{"formula": "La2Sc4Ge3O2", "sg": "I4/mmm, no. 139", "case": "(101) surface plane, 8.4 Å film", "xc": "DFT-r2SCAN", "ionization potential (IP) [eV]": 2.66}
{"formula": "Pd2Te", "sg": "I4/mmm, no. 139", "case": "(001) surface plane, 16.5 Å film", "xc": "DFT-PBEsol", "workfunction [eV]": 4.37}
{"formula": "MgPd2Ga", "sg": "P63/mmc", "case": "neutral Pd-on-Ga antisite, 32-atom cell, from the pure elements", "xc": "PET-MAD-S 1.6 (machine-learned potential)", "energy of formation [eV]": 1.34}
{"formula": "AgCu2VSe4", "sg": "P-42m, no. 111", "case": "Ag_V^×, 32-atom cell, from the pure elements", "xc": "r2SCAN+rVV10", "energy of formation [eV]": 4.79}
{"formula": "Sr4GeSeI2", "sg": "P2/m", "case": "neutral I vacancy (site 2 of 2), 32-atom cell", "xc": "DFT (LDA)", "remark": "doubtful: the moment doesn't fit the electron count, so bands are partly filled on this k-mesh", "net spin magnetization integrated over the cell [μ_B]": 0.836, "largest single-site spin moment (m_max) [μ_B]": 0.014}
{"formula": "Ti3Pt", "sg": "Pm-3n", "xc": "HSE03", "density of states N(E) averaged over approximately E_F ± 0.4 eV [states/eV per atom]": 0.963}
{"formula": "BiInMn2O6", "sg": "R3, no. 146", "case": "Fe_Mn (site 1 of 2), 1 in 8", "xc": "DFT-PBEsol", "substitutional energy [eV]": 1.36}
{"formula": "gamma-GaSe", "sg": "R3m", "case": "Au substituting for Ga (site 1 of 2), 1 in 14", "measured": "undoped GaSe (R3m): band gap 2.0 eV", "xc": "r2SCAN+rVV10", "computed width of the largest electronic gap close to E_F [eV]": 0.708, "computed E_gap (HOMO-LUMO) [eV]": 0.164}
{"formula": "CaLaCuTe3", "sg": "P2_1/m, no. 11", "case": "(110) surface plane, 7.7 Å film", "xc": "TASK", "ionization potential (IP) [eV]": 4.31}
{"formula": "Mg2Zn2Al", "sg": "P4/mbm, no. 127", "case": "(100) surface plane, 9.9 Å film", "xc": "DFT-HSE06", "computed bandgap [eV]": 0.00}
{"formula": "InAlAsSb", "sg": "Pmmn, no. 59", "case": "Al_Sb^×, 32-atom cell", "xc": "DFT-HSE06", "density of states N(E) averaged over approximately E_F ± 0.4 eV [states/eV per atom]": 0.326}
{"formula": "Cs2BaThS4", "sg": "P2/m, no. 10", "case": "As_S (next to 1 Th), 25% As", "xc": "DFT-HSE06", "computed E_gap (HOMO-LUMO) [eV]": 0.000}